Calculations on SiGe (space group I4̄m2) (-2.4% isotropic strain within the (001) plane) with DFT-PBEsol yield a strain along the (001) plane normal of 1.849 %.

With PBE0@PBE, we obtain for Li8GeO6 (space group P63cm) a computed minimum direct band gap of 6.482 eV.

Calculations on FeB-type TiSi (space group Pnma) with rev-vdW-DF2 yield a mean density of states in a window of roughly ±0.2 eV centred on E_F of 0.300 states/eV per atom.

Calculations on AlB₂N₃ (space group P6₃/mmc) with r2SCAN+rVV10 yield a computed band-gap energy of 0.00 eV.

With DFT-PBEsol, we obtain for AlNbO₄ (aluminum niobate) (space group P4̄m2) (external pressure of 5 GPa) a volume per atom of 9.5 A^3/atom.

With RPBE, we obtain for VW2N3 (space group R32) (R32 order with 58% unlike pairs) a mean density of states in a window of roughly ±0.4 eV centred on E_F of 0.491 states/eV per atom.

With DFT-PBEsol, we obtain for FePt₂Ni (space group P4/mmm) a magnetization M of 1.18 μB per atom.

With PBE+rVV10L, we obtain for WMoSe₂Te₂ (space group P6̄m2) a CBM effective mass of 0.68 m₀.

Calculations on TiMoN₂ (space group P6̄) with DFT-PBEsol yield a mean density of states in a window of roughly ±0.4 eV centred on E_F of 0.295 states/eV per atom.

With HSE06@PBE, we obtain for W₄SeTe₇ (space group P3m1) a computed minimum direct band gap of 1.045 eV.

Calculations on Ba2TiPbO6 (space group Fm-3m) with DFT-PBE yield a formation enthalpy of -2.38 eV atom⁻¹.

Calculations on fcc cobalt (FM state) with WC yield a computed band-gap energy of 0.00 eV. Experiment gives Co (A1, Fm-3m) a band gap of 0 eV (metallic, no gap).

With DFT (LDA), we obtain for Si₅C (space group P3m1) a volume per atom of 16.3 A^3/atom.

With DFT (r2SCAN), we obtain for TiC (titanium carbide) (space group P6₃mc) a crystal density of 4.179 g/cc, a ⟨d_NN⟩ of 2.044 angstrom, an a-axis lattice constant of 3.557 angstrom, a length of lattice vector c of 8.687 angstrom and a ⟨d⟩ from the Ti site to its 4 NNs of 2.074 angstrom. In the lab, TiC (face-centred cubic, Fm-3m) shows a density of 4.93 g/cm³ (298 K).

Calculations on Hf2ZrSnO8 (space group P1) (+0.8% uniaxial strain along [001]) with DFT (r2SCAN) yield a strain energy of 0.485 meV/atom and a stress along the uniaxial loading direction (positive for tension) of 1.874 GPa.

With DFT-PBE, we obtain for Sr₂HfTaO₆ (space group P4/mmm) a crystal density of 7.589 g/cc, a ⟨d_NN⟩ of 2.206 angstrom, an a-axis lattice constant of 5.800 angstrom, a length of lattice vector c of 4.102 angstrom and a ⟨d⟩ from the Ta site to its 6 NNs of 2.032 angstrom.

With rev-vdW-DF2, we obtain for Mo (space group Im-3m) a volume per atom of 15.7 A^3/atom. Measurements on it find a volume of 15.57 Å³/atom (diffraction).

With DFT (r2SCAN), we obtain for Au₄HfS₄ (space group I4̄2m) (remark: doubtful: it includes the strain energy of another functional's geometry) a formation enthalpy of -0.35 eV atom⁻¹.

Calculations on GaAl₂Bi₃ (space group P3m1) with PET-MAD-S 1.6 (machine-learned potential) yield a Voigt–Reuss–Hill shear modulus of 24.02 GPa, a Hill-averaged Young's modulus of 60.95 GPa, an elastic stiffness c11 of 82.00 GPa, an elastic stiffness c12 of 27.75 GPa, an elastic stiffness c13 of 22.13 GPa and an elastic stiffness c33 of 87.04 GPa.

Calculations on cubic perovskite barium zirconate (external pressure of 5 GPa) with DFT (r2SCAN) yield a bulk elastic modulus of 185 GPa.

Calculations on Si₄Ge₃C (space group P4̄3m) (-1.5% [111] uniaxial strain) with DFT (LDA) (remark: doubtful: it includes the strain energy of another functional's geometry) yield a strain energy of -3.596 meV/atom.

With PET-OMAD-S (machine-learned potential), we obtain for Cs₂Mg₅Sn₃ (space group I4/mmm) a volume per atom of 30.7 A^3/atom.

Calculations on WMoO6 (space group P21/m) (P21/m order with 33% unlike pairs) with DFT-PBE (remark: doubtful: it includes the strain energy of another functional's geometry) yield an energy relative to the P21/m ordering with 0% unlike pairs of -0.867 meV/atom.

With hybrid DFT (HSE06), we obtain for a two-dimensional structure of Cd₂SSe (remark: doubtful) an ionization potential (IP) of 5.19 eV.